Calculated properties

Calculations on orthorhombic Mg2AgH5 [Cmcm] with vdW-DF2 yield a formation energy of -0.12 eV atom⁻¹.
Calculations on Co3Cu5 [P4/mmm] with DFT (LDA) (remark: doubtful: it includes the strain energy of another functional's geometry) yield a formation energy of 0.15 eV atom⁻¹.
With DFT-r2SCAN, we obtain for tetragonal Fe7Pt [P4/mmm] a formation energy of -0.13 eV atom⁻¹.
Calculations on hexagonal Sb3Te4 [P63/m] with PET-OMAD-S (machine-learned potential) yield a formation energy of 0.01 eV atom⁻¹.
With SOGGA11, we obtain for orthorhombic Hf2TiCrN4 [Imma] (Imma order with 62% unlike pairs) (remark: doubtful: it includes the strain energy of another functional's geometry) a formation energy of -1.46 eV atom⁻¹.
Calculations on rhombohedral LuAl2CNO [R-3m] with MACE-MPA-0+D3(BJ) (machine-learned potential) yield a formation energy of -1.77 eV atom⁻¹.
With r²SCAN+rVV10, we obtain for rhombohedral Mn2CrSnS6 [R3] (remark: doubtful: it includes the strain energy of another functional's geometry) a formation energy of -0.89 eV atom⁻¹.
With SevenNet-l3i5 (machine-learned potential), we obtain for trigonal CsRbSnF6 [P312] a formation energy of -2.78 eV atom⁻¹.
Calculations on trigonal In3Al3P4As2 [P3m1] with SCAN (remark: doubtful: it includes the strain energy of another functional's geometry) yield a formation energy of -0.49 eV atom⁻¹.
Calculations on tetragonal IrCu4Al5 [P4/mmm] with DFT-PBEsol yield a formation energy of -0.33 eV atom⁻¹.
Calculations on orthorhombic Ta2Ni3PdAu2 [Ibam] (Ibam order with 50% unlike pairs) with r²SCAN+rVV10 (remark: doubtful: it includes the strain energy of another functional's geometry) yield a formation energy of -0.18 eV atom⁻¹.
With rVV10, we obtain for triclinic C13H17Cl2N5O2Pt [P-1] a formation energy of -0.24 eV atom⁻¹.
With PET-OMat-S (machine-learned potential), we obtain for orthorhombic Ti2WRu3Si3 [Amm2] a formation energy of -0.64 eV atom⁻¹.
Calculations on IrRu7 [Fm-3m] with MS0 yield a formation energy of 0.07 eV atom⁻¹.
With PET-OMAD-S+D3(BJ) (machine-learned potential), we obtain for Rb2ZnSnTe4 [I-42m] a formation energy of -0.61 eV atom⁻¹.
Calculations on B2 zinc monoxide with DFT (LDA) (remark: doubtful: it includes the strain energy of another functional's geometry) yield a formation energy of -0.98 eV atom⁻¹. In experiments on ZnO (wurtzite, P63mc), the formation enthalpy is -83.17 kcal/mol.
Calculations on tetragonal Mn4PdPtNi4 [P4/m] with r²SCAN+rVV10 yield a formation energy of -0.32 eV atom⁻¹.
Calculations on In3As2Sb [P31m] with DFT-PBEsol yield a formation energy of -0.13 eV atom⁻¹.
With DFT-HSE06, we obtain for SrAgSb [P-6m2] (remark: doubtful: it includes the strain energy of another functional's geometry) a formation energy of -0.84 eV atom⁻¹.
With DFT-r2SCAN, we obtain for LuCuZnAs2 [P3m1] a formation energy of -0.76 eV atom⁻¹.
With SOGGA11, we obtain for NbNi3 [R-3m] a formation energy of -0.25 eV atom⁻¹. In the lab, NbNi3 (Pmmn) shows a formation enthalpy of -127.2 kJ/mol (powder, calorimetry).
With DFT-PBEsol, we obtain for trigonal ordered Mg0.125Zn0.875S0.875Se0.125 [P3m1] a formation energy of -0.85 eV atom⁻¹.
With MACE-MPA-0 (machine-learned potential), we obtain for orthorhombic ordered In0.75Al0.125Ga0.125As [Amm2] a formation energy of -0.28 eV atom⁻¹.
Calculations on orthorhombic FeRuN4 [P21212] with DFT-HSE06 yield a formation energy of 0.45 eV atom⁻¹.